Computed values

## HfTiTl4Al6 (I-42m)
r²SCAN+D3(BJ)-ATM results
volume: 20.4 Å³ per atom

## AgLaO (P4/nmm, no. 129)
mBEEF results
volume: 21.5 Å³ per atom

## HgPbSeTe (P3m1, no. 156)
revTPSS results
volume: 37.2 Å³ per atom

## NaHgS (C2/m)
WC results
volume: 25.2 Å³ per atom

## ScSi₂ (scandium disilicide) (I4₁/amd, no. 141)
DFT-r2SCAN results
volume: 17.3 Å³ per atom
experiment: ScSi2 (P6/mmm): volume = 15.02 Å³/atom (diffraction)

## In3GaSb4 (P-4m2)
DFT-r2SCAN results
volume: 33.6 Å³ per atom

## Fe5Pb (P-3m1), spins ferromagnetic
DFT-r2SCAN results
volume: 13.9 Å³ per atom

## CrV₆Ge (Pm3̄, no. 200), uniaxial [001] strain of -2.4%
DFT-r2SCAN results
volume: 12.9 Å³ per atom

## GaB₄N₂P₃ (R3m, no. 160)
GFN1-xTB (tight binding) results
volume: 11.2 Å³ per atom

## NiCoNb₂Si₂ (R3̄m, no. 166)
PET-OMat-S (machine-learned potential) results
volume: 15.5 Å³ per atom

## ordered Ag₅Te₂Se₀.₅S₀.₅ (C2, no. 5), at 4.5 GPa
PET-OMAD-S (machine-learned potential) results
volume: 21.7 Å³ per atom

## Pd₂Pt₅W (Fmmm, no. 69)
MACE-MPA-0 (machine-learned potential) results
volume: 15.5 Å³ per atom

## γ′-Ni3Al (Pm-3m), +0.8% uniaxial strain along [111]
DFT-PBEsol results
volume: 10.9 Å³ per atom

## Ag₃Ba₂YO₆ (P4/mmm, no. 123)
DFT-PBEsol results
volume: 16.6 Å³ per atom

## AgNaBeSiSe₄ (C2, no. 5)
DFT-r2SCAN results
volume: 22.9 Å³ per atom

## InBa₂Te₄ (P2₁/m, no. 11)
DFT-PBEsol results
volume: 36.6 Å³ per atom